Computed values

With r2SCAN+rVV10, we obtain for Ca at the Ti position (CaTi) in 211 MAX phase AlCTi2 (sublattice concentration 1/16) a substitution energy of 3.43 eV.

Calculations on a (001)-oriented surface of Ga6Mg5Zn (Immm, #71) (19.0 Å slab) with HISS yield a theoretical band gap of 0.00 eV.

With r2SCAN+D3(BJ)-ATM, we obtain for GePt2Sr (P6_3/mmc, #194) a volume of 21.6 Å³/atom.

With DFT (PBEsol), we obtain for a (10-10)-oriented surface of Ge2Ir2LaMg (P-3m1, #164) (11.2 Å slab) a surface energy of 1.69 J/m2.

Calculations on a (11-20)-oriented surface of hexagonal niobium disilicide (6.4 Å slab) with r2SCAN meta-GGA yield a surface energy of 2.11 J/m2.

With SOGGA, we obtain for a (110)-oriented surface of BiCaCu (F-43m, #216) (4.7 Å slab) (remark: doubtful: it includes the strain energy of another functional's geometry) a surface energy of 0.80 J/m2.

With HSE06 hybrid DFT, we obtain for the (100) surface of PtAuCuIn (I-4m2) (4.0 Å film) (remark: doubtful) a work function of 4.42 eV.

With HSEsol, we obtain for a two-dimensional structure of zinc tetracyanoborate a theoretical widest gap near the Fermi level of 6.858 eV and a theoretical gap between filled and empty levels of 6.858 eV.

Calculations on Br substituting for Te (7-fold site) in Sc7Si2Te2 (Imm2) (1 in 6) with r2SCAN meta-GGA yield a density of states within about 0.4 eV of the Fermi level of 0.885 states/eV per atom.

With TM, we obtain for In at the Sn position (InSn) (site 1 of 2) in Cd3HgSn4Te8 (C2/m, #12) (sublattice concentration 1/8) (remark: doubtful: it includes the strain energy of another functional's geometry) a substitution energy of -0.11 eV.

Calculations on I at the Te position (ITe) (site 3 of 3) in MoSeTe3Zr (P3m1, #156) (sublattice concentration 1/12) with rVV10 yield a density of states within about 0.4 eV of the Fermi level of 0.446 states/eV per atom.

With r2SCAN+rVV10, we obtain for a (100)-oriented surface of CaNi2P4 (Fddd, #70) (5.1 Å slab) (remark: doubtful: it includes the strain energy of another functional's geometry) a surface energy of 1.02 J/m2.

Calculations on Br at the O position (BrO) in ilmenite-type cadmium metastannate (sublattice concentration 1/24) with r2SCAN meta-GGA yield a lattice constant a of 5.533 Å, a lattice constant c of 15.40 Å, a mean distance from the doped site to its 3 nearest neighbours of 2.632 Å and a change in volume per atom of 4.972 %.

With DFT (PBEsol), we obtain for Al4N3P (Pm-3m, #221) (remark: doubtful: the cell and its end members may not have kept one structure) an energy of mixing from AlN and AlP in the Fm-3m structure of 554.0 meV/atom.

Calculations on a (101)-oriented surface of Br2Cl4K2S (I4/m, #87) (22.7 Å slab) with MS1 yield an ionization energy of 6.17 eV.

With DFT (PBEsol), we obtain for Sn at the Ga position (SnGa) in GaTi2Zn (P4/mmm, #123) (sublattice concentration 1/8) a density of states within about 0.4 eV of the Fermi level of 0.860 states/eV per atom.

With WC, we obtain for a (0001)-oriented film of Ag3Mg (t ≈ 7 Å, outermost Ag atoms replaced with Zn) (remark: doubtful) a density of states within about 0.2 eV of the Fermi level of 0.443 states/eV per atom.

With DFT (PBEsol), we obtain for Rb2NaMnF6 (I4/mmm) a volume of 15.1 Å³/atom. As measured, it has a volume of 15.15 Å³/atom (diffraction).

With PET-OMAD-S (machine-learned potential), we obtain for Hf5NbRu4 (P4/mmm, #123) a volume of 17.1 Å³/atom.

Calculations on Cd2MgO4Zn (Pmmm, #47) with MS-B86bl yield a volume of 12.0 Å³/atom.

Calculations on BaPtAl2 (Cmcm) with r2SCAN+SOC yield a density of states within about 0.2 eV of the Fermi level of 0.513 states/eV per atom.

Calculations on a (11-20)-oriented film of AsBaGe (t ≈ 9 Å, outermost As atoms replaced with Al) with r2SCAN meta-GGA yield a density of states within about 0.2 eV of the Fermi level of 0.388 states/eV per atom.

With DFT (PBEsol), we obtain for a (110)-oriented surface of Fe4Rh5Zn (P4/mmm, #123) (4.2 Å slab) a work function of 4.90 eV.

Calculations on Cd3Zn2SSe4 (R3m) with Stillinger-Weber (force field) yield a shear modulus (Hill average) of 31.88 GPa, a Young's modulus (Hill average) of 81.33 GPa, an elastic constant C11 of 113.7 GPa, an elastic constant C12 of 41.07 GPa, an elastic constant C13 of 33.87 GPa and an elastic constant C33 of 100.5 GPa.

With HSE06 hybrid DFT, we obtain for Bi at the Pb position (BiPb) (site 4 of 4) in MgPb4S2Se3 (Cm, #8) (sublattice concentration 1/12) a theoretical widest gap near the Fermi level of 0.422 eV and a theoretical gap between filled and empty levels of 0.000 eV.

Calculations on Mo at the Al position (MoAl) in YAP (yttrium orthoaluminate) (sublattice concentration 1/8) with DFT (PBEsol) yield a theoretical gap between filled and empty levels of 1.171 eV.

With MS-PBEl, we obtain for Au at the Ni position (AuNi) in MgNiSi (P4/nmm, #129) (sublattice concentration 1/8) a density of states within about 0.4 eV of the Fermi level of 0.483 states/eV per atom.

With r2SCAN meta-GGA, we obtain for neutral antisite Fe on the Pt sublattice (FePt) in Co3Fe3MnPt (P4mm, #99) (32-atom supercell, referenced to the pure elements) (remark: not the ground state; doubtful: it includes the strain energy of another functional's geometry) a defect formation energy of 1.16 eV.

Calculations on a neutral vacancy on the Ca sublattice (VCa) in CaMg2S3 (Immm, #71) (30-atom supercell) with DFT (PBEsol) (remark: doubtful) yield a net spin moment of the cell of 0.333 μB and a largest spin moment on one atom of 0.033 μB.

With SG4, we obtain for Li at the Pt position (LiPt) in L1₁-ordered CuPt (sublattice concentration 1/16) (remark: doubtful: it includes the strain energy of another functional's geometry) a substitution energy of 0.06 eV.

Calculations on Mo5S3Se7 (Cm, #8) with r2SCAN+D3(BJ) yield a lattice constant a of 15.97 Å, a lattice constant b of 3.264 Å, a lattice constant c of 11.35 Å and a β of the conventional cell of 92.07 °.

Calculations on a (010)-oriented surface of Ag2HgS3SnTe (Cm, #8) (8.2 Å slab) with HSE06 hybrid DFT yield a surface energy of 0.21 J/m2.